DFT results

crystal  space group  case  measured  theory  remark  result
LaPt  -  (110) film, thickness of about 13 Å, with substitution of the outermost La by Sm  -  GGA-PBEsol  -  mean distance to the nearest neighbour 2.878 Å; height between the outermost atoms 10.37 Å; distance from a replaced site to the nearest atom of the rest of the film 2.862 Å
Cs2Rb2OAt2  I4/mmm, #139  (100) surface plane, d_slab = 8.5 Å  -  HSE  -  mean distance to the nearest neighbour 3.097 Å; distance between the film's outermost nuclei 5.862 Å; shortest distance between two atoms 2.719 Å
FrCdP  P4/nmm, #129  -  -  N12-SX  -  calculated smallest direct gap 0.858 eV
InGaWO6  P-421m  neutral Ga-on-W antisite, 36-atom cell  -  HISS  -  calculated widest gap near the Fermi level 0.979 eV; calculated gap between filled and empty levels 0.000 eV; net spin moment of the cell 3 μB; largest spin moment on one atom 0.810 μB
ordered In0.5Ga0.5Sn  P4/mmm, #123  thallium substituting for indium, site fraction 1/8  -  r²SCAN  doubtful: the cells may differ in a second way, such as a distortion that only some of them made, so their differences needn't come from the stated change  density of states within about 0.4 eV of the Fermi level 0.456 states/eV per atom
AlB2-type zirconium boride  -  (10-11) surface plane, d_slab = 6.5 Å  -  HSE  doubtful: it includes the strain energy of another functional's geometry  surface energy 3.1 J/m²
MnPd  P4/mmm  -  volume 14.84 Å³/atom (diffraction)  GGA-PBEsol  not the ground state  volume 14 Å³ per atom
ZnIn6GeN8  Pm, #6  aluminum substituting for indium (site 6 of 6), site fraction 1/12  -  GGA-PBEsol  doubtful: it includes the strain energy of another functional's geometry  substitution energy -2.7 eV
BaPtSnGe2  I4mm, #107  neutral germanium antisite on the platinum site, supercell of 25 atoms  -  LDA  -  density of states within about 0.4 eV of the Fermi level 0.344 states/eV per atom
B4P3As  I-42m, #121  -  -  HSE  -  calculated band gap 1.9 eV
KH3Cu2S2O10  C2/m  Li substituting for Cu, 1 in 4  -  HSE  doubtful  calculated widest gap near the Fermi level 2.747 eV; calculated gap between filled and empty levels 1.391 eV; net spin moment of the cell 2 μB; largest spin moment on one atom 1.028 μB
Zr3S3Se2Te  P3m1  Sc substituting for Zr (next to 6 S), 1 in 12  -  r2SCAN+D3(BJ)  -  substitution energy 0.2 eV
ordered ZnS0.25Te0.5Se0.25  Pm, #6  -  -  HSE  -  onset of strong absorption (10 per μm) 3.556 eV; reflectance at 589 nm 23.55 %; refractive index at 589 nm 2.884; extinction coefficient at 589 nm 0.056; refractive index at 193 nm 2.453; extinction coefficient at 193 nm 2.782
AsP  P3m1, #156  sheet, 2-layer  -  r²SCAN  doubtful  electron affinity 4.7 eV
Au8Cu3  C2/m, #12  neutral interstitial hydrogen, supercell of 33 atoms  -  rev-vdW-DF2  -  density of states within about 0.4 eV of the Fermi level 0.295 states/eV per atom
Ta3Al2C  P4_132, #213  nitrogen substituting for carbon, site fraction 1/4  -  SCAN+rVV10  doubtful  substitution energy -1.4 eV
Pd5Ag2Bi  C2/m, #12  neutral bismuth antisite on the silver site, supercell of 32 atoms  -  HSE  -  density of states within about 0.4 eV of the Fermi level 0.307 states/eV per atom
Hf2Cr3Mn  R-3m  -  -  r²SCAN  -  lattice constant a 4.961 Å; lattice constant c 12.16 Å
Sn5Te7  P-3m1, #164  -  -  LDA  -  density of states within about 0.4 eV of the Fermi level 0.501 states/eV per atom; shear modulus (Hill average) 9.54 GPa; Young's modulus (Hill average) 26.71 GPa; elastic constant C11 63.79 GPa; elastic constant C12 37.46 GPa; elastic constant C13 39.64 GPa
ScGeTe  P4/nmm  (100) surface, 17.2 Å film  -  r²SCAN  -  work function 4.6 eV
GeI2 (germanium(II) iodide)  P-3m1, #164  sheet, 1 monolayer  -  LDA  -  ionization potential 5.8 eV
Cu2ZnIn2S5  P1, #1  thallium substituting for indium (site 1 of 2), site fraction 1/8  -  r²SCAN  -  substitution energy 1.3 eV
ordered CdSn0.5Ge0.5As2  I-42m, #121  (100) surface plane, d_slab = 14.7 Å  -  HISS  doubtful: it includes the strain energy of another functional's geometry  surface energy 0.7 J/m²
Ti3IrRh2  P4/mmm, #123  manganese substituting for titanium (next to 4 Ir, 4 Rh and 4 Ti), site fraction 1/12  -  r²SCAN  -  substitution energy 0.4 eV